Computed values

Q: What does r2SCAN give for the (211) face of Mg1 Pt2 in Fd-3m, no. 227?
A: The work function is 4.60 eV.

Task: estimate the an optimally tuned hybrid with spin-orbit coupling result for Cu2ZnSiTe2S2 in C2.
Answer: theoretical band gap 1.82 eV

Task: estimate the r2SCAN+rVV10 result for Sc2SnTe4 in C2/m (remark: without scattering by electrons).
Answer: lattice thermal conductivity along a at 300 K by the Boltzmann equation in r2SCAN 1.08 W/(m K), lattice thermal conductivity along b at 300 K by the Boltzmann equation in r2SCAN 1.80 W/(m K), lattice thermal conductivity along c at 300 K by the Boltzmann equation in r2SCAN 1.26 W/(m K), mean lattice thermal conductivity with one isotope of each element at 300 K by the Boltzmann equation in r2SCAN 1.39 W/(m K) and lattice thermal conductivity in its best direction at 300 K by the Boltzmann equation in r2SCAN 1.80 W/(m K)

Q: What does r2SCAN+rVV10 give for Sr3AsP2 in P-62m?
A: The bulk modulus is 48 GPa.

Q: What does phonons alone in r2SCAN, at 300 K give for Ag1 Al1 Pd2 in P4/mmm, no. 123?
A: The mean free path of electrons at 300 K in r2SCAN is 25.5 nm.

Q: What does r2SCAN+rVV10 give for ordered Ga0.2Al0.8Sb in Imm2, no. 44?
A: The density is 4.50 g/cm³, the energy above competing phases is 1 meV/atom and the cohesive energy is 3.43 eV/atom.

Q: What does r2SCAN give for Hf2InC MAX phase in P63/mmc?
A: The plasma energy in r2SCAN is 4.19 eV, the resistivity at 300 K of a square wire 8 nm wide in r2SCAN is 18.8 μΩ cm, the phonon-limited resistivity at 77 K by Ziman's formula is 1.91 μΩ cm, the Drude lifetime of the electrons at 300 K in r2SCAN is 22.3 fs, the rise of the phonon-limited resistivity with temperature at 300 K in r2SCAN is 0.385 % per K and the ratio of the highest to the lowest resistivity by direction in r2SCAN is 4.99.

Task: estimate the r2SCAN result for Ag2GaAlS4 in I-4.
Answer: bulk modulus 69 GPa

Q: What does DD-r2SCANH with spin-orbit coupling give for As2 K2 Si1 in Ibam, no. 72?
A: The theoretical band gap is 2.21 eV.

Task: estimate the r2SCAN result for F1 La1 Te1 in P63/mmc, no. 194.
Answer: volume 24.3 Å³/atom

Q: What does HSE06, on the structure from r2SCAN+rVV10 give for fluorite-type BaCl2?
A: The electronic permittivity in HSE06 is 2.76.

Task: estimate the r2SCAN result for the (11-21) face of C40 TaGe2.
Answer: work function 4.37 eV

Q: What does r2SCAN give for Nb5 Rh1 in Cmmm, no. 65?
A: The mean ε2 of the transitions between bands from 800 to 2500 nm is 67.4, the mean absorption of a small sphere in water from 700 to 1350 nm is 2.6 μm² per μm³ and the mean absorption of a small sphere in water from 400 to 700 nm is 12.1 μm² per μm³.

Q: What does r2SCAN's bands fitted to HSE06's (with spin-orbit coupling) give for Ag1 Al5 Te8 in P-42m, no. 111?
A: The band gap of the bands used, in HSE06 with spin-orbit coupling is 1.63 eV.

Q: What does r2SCAN give for RaTi2O5 in C2?
A: The net magnetic moment is 0.00 μB/atom.

Q: What does Boltzmann equation in r2SCAN give for α-B2O3 in P3121, no. 152?
A: The share of the lattice thermal conductivity that is tunnelling between modes at 300 K by the Boltzmann equation in r2SCAN is 4.35 %, the ratio of the best direction's lattice thermal conductivity to the worst's at 300 K by the Boltzmann equation in r2SCAN is 2.19, the lattice thermal conductivity in its worst direction at 300 K by the Boltzmann equation in r2SCAN is 4.97 W/(m K), the mean width of the phonons, as a share of their frequency, at 300 K by the Boltzmann equation in r2SCAN is 1.15 % and the mean lattice thermal conductivity in r2SCAN at 300 K is 8.93 W/(m K).
Experiment gives B2O3 (amorphous) a thermal conductivity of 0.58 W/(m K) (300 K).

Task: estimate the r2SCAN result for ordered Cd0.8Zn0.2Te in I-4, no. 82.
Answer: theoretical band gap 1.25 eV
Experiment gives Cd0.8Zn0.2Te (alloy, F-43m) an optical gap of 1.57 eV (300 K, transmission cut-on energy, optical transmission).

Task: estimate the r2SCAN+rVV10 result for the (0001) face of O12 W1 Y6 in R-3, no. 148.
Answer: ionization energy 6.18 eV

Q: What does isotropic Eliashberg theory in PBEsol give for rock salt ScS?
A: The superconducting temperature by isotropic Eliashberg theory is 5.7 K.
When it is measured, the superconducting temperature is 4.8 K (by specific heat, on a polycrystal).

Q: What does r2SCAN+U give for Cr1 Fe1 O6 Te1 in P42nm, no. 102?
A: The density is 5.76 g/cm³ and the energy above competing phases is 2 meV/atom.

Task: estimate the r2SCAN+rVV10 result for C1 Co1 Tm1 in P42/mmc, no. 131.
Answer: bulk modulus 148 GPa

Task: estimate the r2SCAN result for Ti3B4 in Immm.
Answer: resistivity at 300 K of a square wire 8 nm wide in r2SCAN, with any correction for spin-orbit coupling 15.8 μΩ cm, Drude lifetime of the electrons at 300 K in r2SCAN, with any correction for spin-orbit coupling 22.7 fs, phonon-limited resistivity at 77 K by Ziman's formula in r2SCAN, with any correction for spin-orbit coupling 0.44 μΩ cm, plasma energy in r2SCAN, with any correction for spin-orbit coupling 4.07 eV, rise of the phonon-limited resistivity with temperature at 300 K in r2SCAN, with any correction for spin-orbit coupling 0.505 % per K and ratio of the highest to the lowest resistivity by direction 2.27

Q: What does r2SCAN, from the Fermi surface give for Ti2Si in I4/mmm?
A: The mean plasma frequency is 3.23 eV.

Task: estimate the r2SCAN result for B5 Er3 O12 in Pmna, no. 53.
Answer: free path beyond which half of the heat is carried at 300 K by the Boltzmann equation in r2SCAN 85.2 nm, mean lattice thermal conductivity with one isotope of each element at 300 K by the Boltzmann equation in r2SCAN 7.91 W/(m K) and share of the heat-carrying phonons' scattering that is by four-phonon collisions at 300 K by the Boltzmann equation in r2SCAN 4.9 %